Benchmark for C10H14CoN8O2 (P-1)

Volume: calculated: r²SCAN+rVV10 9.6 Å³/atom | measured: 10.46 Å³/atom (293 K, diffraction); 10.48 Å³/atom (150 K, diffraction)